When Cu2WS4 (I-42m) is calculated with HSE, the computed band gap is 2.50 eV. In the lab, it shows a band gap of 2.1 eV (powder, diffuse reflectance). We ran GGA-PBE on LiCrS2 (I41/amd) and found that its computed band gap is 0.17 eV.